Task: estimate the r²SCAN+D3(BJ) result for Cs2Na2OAt2 (I4/mmm).
Answer: computed electronic band gap 1.67 eV

Task: estimate the DFT (r2SCAN) result for La2PdPtIn2Ga4 (C222).
Answer: formation energy -0.75 eV/atom

Q: What does r²SCAN+rVV10 give for TiMnTe4 (P-3m1) (at 1.5 GPa)?
A: The lowest optical phonon frequency at Γ (imaginary shown as negative) is 27.46 cm^-1.

Task: estimate the HISS result for Hf2SnSb3 (P-4m2) (+0.75% biaxial strain parallel to (100)).
Answer: computed electronic band gap 0.00 eV

Q: What does MACE-MPA-0 (machine-learned potential) give for Sn3Ge5 (Cm) (+3% biaxial strain parallel to (001), zero out-of-plane strain) (remark: without LO-TO splitting)?
A: The maximum zone-center phonon frequency (no LO-TO splitting) is 207 cm^-1.

Task: estimate the PET-OMat-S (machine-learned potential) result for IrAg7 (Fm-3m).
Answer: isotropic aggregate VP 3.755 km s⁻¹, polycrystalline transverse sound velocity 1.743 km s⁻¹ and Debye temperature from elastic constants 226.5 K

Q: What does DFT (PBEsol) give for CaPtWO6 (P312)?
A: The static relative permittivity is 15.0.

Q: What does DFT (r2SCAN) give for Mg3Au2Ag (P4/mmm)?
A: The ρλ along the c-axis is 10.61 10⁻¹⁶ Ω m².

Q: What does DFT (PBEsol) give for Y2Cu2Te (P-6m2) (remark: without LO-TO splitting)?
A: The maximum zone-center phonon frequency (no LO-TO splitting) is 244 cm^-1.

Task: estimate the DFT (r2SCAN) result for BaSrCaWO6 (Cm).
Answer: average nearest-neighbor distance around Ba (CN = 12) 2.961 Å and average nearest-neighbor distance around Sr (CN = 12) 2.954 Å

Q: What does DFT (LDA) give for Hg2Zn3S3Se2 (R3m) (remark: doubtful: it includes the strain energy of another functional's geometry)?
A: The formation energy is -0.51 eV/atom.

Task: estimate the MS2 result for TiGe (Imm2) (on the lattice of SnGe).
Answer: net magnetization 0.73 μB per atom

Q: What does HSE06+D3 give for LuAlBr2Cl4 (P1)?
A: The average nearest-neighbor distance around Br (CN = 2) is 2.624 Å.

Q: What does DFT (PBEsol) give for WC-type MoP (+1.5% [0001]/[11-20] shear strain) (remark: without LO-TO splitting)?
A: The maximum zone-center phonon frequency (no LO-TO splitting) is 425 cm^-1.
Measurements on unstrained MoP (P-6m2) find a highest zone-centre phonon of 409 cm⁻¹ (single crystal, Raman at room temperature).

Q: What does DFT (PBEsol) give for Cs4Ca4SbPAs2 (I4mm)?
A: The average electron effective mass is 0.23 m_e.

Task: estimate the MACE-MPA-0 (machine-learned potential) result for BaPdGe3 (I4mm) (at 0.5 GPa) (remark: without LO-TO splitting).
Answer: maximum zone-center phonon frequency (no LO-TO splitting) 185 cm^-1

Q: What does PET-MAD-S 1.6+D3(BJ) (machine-learned potential) give for SiGe3Te4I4 (P1)?
A: The incompressibility is 16 GPa.

Q: What does DFT (LDA) give for Si3C (C2/m) (-1.5% biaxial strain parallel to (001))?
A: The DOS within ~0.2 eV of EF is 0.251 states/eV per atom, the E_strained − E_unstrained is 2.393 meV per atom and the mean in-plane normal stress in the tension-positive convention is -1.702 GPa.

Q: What does DFT (r2SCAN) give for MoRu4Co (R3) (+1.6% biaxial strain parallel to (0001))?
A: The DOS within ~0.2 eV of EF is 1.160 states/eV per atom, the E_strained − E_unstrained is 11.71 meV per atom and the mean in-plane normal stress in the tension-positive convention is 8.563 GPa.

Task: estimate the hybrid DFT (HSE06) result for CdSc2InN (P4/mmm).
Answer: atomic volume 18.3 Å³ per atom

Task: estimate the hybrid DFT (HSE06) result for In2AlGaP3As (Cm).
Answer: average nearest-neighbor distance around Ga (CN = 4) 2.418 Å and average nearest-neighbor distance around Al (CN = 4) 2.412 Å

Task: estimate the hybrid DFT (HSE06) result for W2RuCu (Cmmm).
Answer: atomic volume 14.2 Å³ per atom

Task: estimate the DFT (PBEsol) result for NbIn3 (I4/mmm).
Answer: DOS within ~0.2 eV of EF 0.223 states/eV per atom, Fermi velocity averaged over the Fermi surface 2.984 10⁵ m/s, shear modulus (VRH average) 61.62 GPa, E_VRH 154.6 GPa, elastic constant C11 176.5 GPa and elastic constant C12 94.64 GPa

Q: What does DFT (r2SCAN) give for MnNi2AuN (P4/mmm)?
A: The net magnetization is 0.84 μB per atom.